rigid-ion Morse (force field) predicts that BaCaSn2O6 (barium calcium tin oxide) (Pmm2, No. 25) has a lowest zone-center optical phonon frequency (negative if imaginary) of -63.43 1/cm. MACE-MPA-0 (machine-learned potential) predicts that GeSi3C3Sn (P3m1) (remark: doubtful: it relaxed to a cell whose proportions differ from the given one's by over 8%) has a lowest zone-center optical phonon frequency (negative if imaginary) of 62.06 1/cm. GGA-PBEsol gives MgZnO2 (magnesium zinc oxide) (R-3m, No. 166) (uniaxially strained by +0.5% along [11-20]) a lowest zone-center optical phonon frequency (negative if imaginary) of 109.5 1/cm, a direction-averaged optical dielectric constant of 4.114 and a long-wavelength index of refraction (isotropic average) of 2.028. EAM (force field) gives NiAg3 intermetallic (P4/mmm, No. 123) (uniaxially strained by -0.5% along [110]) a lowest zone-center optical phonon frequency (negative if imaginary) of 83.12 1/cm. GGA-PBEsol gives 2H-Ag a lowest zone-center optical phonon frequency (negative if imaginary) of 72.39 1/cm. SevenNet-0 (machine-learned potential) gives cubic perovskite CsCdF3 (Pm-3m) (+1% biaxial strain in the (001) plane) a lowest zone-center optical phonon frequency (negative if imaginary) of 68.00 1/cm. SevenNet-l3i5 (machine-learned potential) gives TiV (Cmmm) (on the lattice of TiNb) a lowest zone-center optical phonon frequency (negative if imaginary) of 73.13 1/cm. MACE-MPA-0 (machine-learned potential) predicts that Y2PTe2Se (P-3m1, No. 164) has a lowest zone-center optical phonon frequency (negative if imaginary) of 57.86 1/cm. GGA-PBEsol gives In2GaAlN4 (indium gallium aluminum nitride) (P2_1, No. 4) a lowest zone-center optical phonon frequency (negative if imaginary) of 97.69 1/cm. GGA-PBE predicts that WC-type MoN has a lowest zone-center optical phonon frequency (negative if imaginary) of 478.2 1/cm. GGA-PBEsol gives YSi2 (yttrium silicide) (P6/mmm, No. 191) (+3% (0001) biaxial strain) a lowest zone-center optical phonon frequency (negative if imaginary) of 158.2 1/cm. GGA-PBEsol predicts that KAsO2 (Pbcm, No. 57) ((100) plane strained biaxially by +2%, remaining dimensions unchanged) has a lowest zone-center optical phonon frequency (negative if imaginary) of 34.49 1/cm, a direction-averaged optical dielectric constant of 3.172 and a long-wavelength index of refraction (isotropic average) of 1.781. PET-MAD-S 1.6 (machine-learned potential) gives Ti2CSi (R-3m, No. 166) a lowest zone-center optical phonon frequency (negative if imaginary) of 208.9 1/cm. r²SCAN gives WC-type NbN (-0.5% (0001) biaxial strain) a lowest zone-center optical phonon frequency (negative if imaginary) of 525.6 1/cm. CHGNet 0.3.0 (machine-learned potential) predicts that LaCoO2Se (Pmm2, No. 25) (remark: doubtful: it relaxed to a cell whose proportions differ from the given one's by over 8%) has a lowest zone-center optical phonon frequency (negative if imaginary) of 44.37 1/cm. When unstrained TlCl (Pm-3m) is measured, the electronic permittivity is 4.76 (293 K). When unstrained TlCl (cubic, Pm-3m) is measured, the refractive index is 2.198 (at 750 nm). GGA-PBEsol gives TlCl (thallium chloride) (Cmcm, No. 63) ((100) plane strained biaxially by +1%, remaining dimensions unchanged) a lowest zone-center optical phonon frequency (negative if imaginary) of 21.31 1/cm, a direction-averaged optical dielectric constant of 5.198 and a long-wavelength index of refraction (isotropic average) of 2.280. GGA-PBEsol gives In5PAs4 (I-4, No. 82) ((001) plane strained biaxially by +2%, remaining dimensions unchanged) a lowest zone-center optical phonon frequency (negative if imaginary) of 60.08 1/cm. GGA-PBEsol predicts that a 2D form of TaSe2 (tantalum selenide) (uniaxial strain εxx = -0.75%, x ∥ shortest lattice vector) has a lowest zone-center optical phonon frequency (negative if imaginary) of 135.3 1/cm. GGA-PBEsol gives Mg3ZnO4 (Cmmm) a lowest zone-center optical phonon frequency (negative if imaginary) of 156.4 1/cm. GGA-PBE gives β-tin Si (uniaxially strained by +4.5% along [110]) a lowest zone-center optical phonon frequency (negative if imaginary) of 125.0 1/cm. GFN1-xTB (tight binding) predicts that Ge3Si (P-6m2) (+3% uniaxial strain along [0001]) has a lowest zone-center optical phonon frequency (negative if imaginary) of 46.00 1/cm. SevenNet-l3i5 (machine-learned potential) gives EuGaO3 (C2/m) a lowest zone-center optical phonon frequency (negative if imaginary) of 86.83 1/cm. GGA-PBEsol gives YScInN3 (P3m1) (+0.8% biaxial strain in the (10-10) plane) a lowest zone-center optical phonon frequency (negative if imaginary) of 97.43 1/cm, a direction-averaged optical dielectric constant of 9.441 and a long-wavelength index of refraction (isotropic average) of 3.073. PBE+D3(BJ) predicts that Al2Se2ClBr (Pmm2) (-1.2% biaxial strain in the (001) plane) has a lowest zone-center optical phonon frequency (negative if imaginary) of 59.76 1/cm, a direction-averaged optical dielectric constant of 5.610 and a long-wavelength index of refraction (isotropic average) of 2.369. MACE-MPA-0 (machine-learned potential) gives Ni2PCl (P-4m2, No. 115) a lowest zone-center optical phonon frequency (negative if imaginary) of 96.20 1/cm. GGA-PBEsol gives GaSb (gallium antimonide) (P4/mmm, No. 123) a lowest zone-center optical phonon frequency (negative if imaginary) of 31.73 1/cm. GGA-PBE gives a sheet of MoS2 (+0.5% uniaxial strain in its plane, at right angles to a shortest lattice vector) a lowest zone-center optical phonon frequency (negative if imaginary) of 275.5 1/cm. Stillinger-Weber (force field) predicts that Hg2STe (R3m) has a lowest zone-center optical phonon frequency (negative if imaginary) of 45.12 1/cm. vdW-DF-cx gives LiMgPdSn intermetallic (F-43m, No. 216) a lowest zone-center optical phonon frequency (negative if imaginary) of 125.3 1/cm. r²SCAN gives Sr2CaGa3Sn3H3 (R3, No. 146) a lowest zone-center optical phonon frequency (negative if imaginary) of 73.51 1/cm. GGA-PBE predicts that a 2D form of GeSb2Se4 has a lowest zone-center optical phonon frequency (negative if imaginary) of 28.00 1/cm. GGA-PBE gives HfZrO4 (P-4m2) (-1.5% uniaxial strain along [001]) (remark: doubtful) a lowest zone-center optical phonon frequency (negative if imaginary) of 81.92 1/cm.